Calculated properties

When Ba$_{4}$SbCl$_{5}$ (Immm) (on the lattice of Ba4AsCl5) is calculated with N12, the computed band gap is 1.19 eV.

We ran hybrid DFT (HSE06) on SmIrPt (Imma) (on the lattice of LaIrPt) and found that its computed band gap is 0.00 eV.

Measurements on Ca2V2O7 (P-1) find a band gap of 2.67 eV (powder, UV-visible absorption edge). When calcium pyrovanadate (C2/m) is calculated with hybrid DFT (HSE06), the computed band gap is 4.78 eV.

When hexagonal trilithium phosphide (P6$_{3}$/mmc) (at 6 GPa) is calculated with GW (G0W0 from PBEsol), the computed band gap is 1.26 eV.

When Sn2Cd2SSe3 (R3m) is calculated with TASK, the computed band gap is 0.36 eV.

We ran GW (G0W0 from r2SCAN) on Ca4N2ClI (P-6m2) (-3% uniaxial strain along [11-20]) and found that its computed band gap is 3.72 eV.

We ran DFT (r2SCAN) on Al$_{2}$BAs$_{3}$ (P3m1) (+3% biaxial strain in the (0001) plane) and found that its computed band gap is 0.46 eV.

We ran hybrid DFT (HSE06) on Ca$_{2}$HgP$_{2}$ (I4/mmm) (on the lattice of Sr2HgP2) and found that its computed band gap is 1.14 eV.

We ran DD-RSH-CAM on lanthanum sulfoiodide (R$\bar{3}$m) and found that its computed band gap is 4.06 eV.

We ran BEEF-vdW on ZnAlAsSe (R3m) (-1% biaxial strain in the (0001) plane) and found that its computed band gap is 1.34 eV.

We ran PBEsol+DMFT on ordered Ba$_{0.5}$Sr$_{1.5}$CoPdN (Fmmm) (+1% biaxial strain in the (010) plane) and found that its computed band gap is 0.00 eV.

When MgSiO3 (enstatite, Pbca) at ambient pressure is measured, the band gap is 8.8 eV (300 K, normal-incidence specular reflectance). When MgSiO3 (R32) (at 4 GPa) is calculated with SCAN, the computed band gap is 6.30 eV.

We ran DFT (r2SCAN) on In2TaNbO8 (P2) (+1.5% biaxial strain in the (010) plane, other dimensions held) and found that its computed band gap is 3.75 eV.

When Ru$_{2}$CuAl$_{3}$ (Cmmm) (at 5 GPa) is calculated with r2SCAN+SOC, the computed band gap is 0.00 eV.

We ran DFT (r2SCAN) on ordered Ge$_{0.5}$Si$_{0.5}$O$_{2}$ (Cmmm) (-0.8% biaxial strain in the (010) plane) and found that its computed band gap is 4.17 eV.

When Au$_{2}$CdSnSeSTe$_{2}$ (Cm) is calculated with SCAN (remark: doubtful: the gap is so narrow that the bands may be crossed or inverted), the computed band gap is 0.13 eV.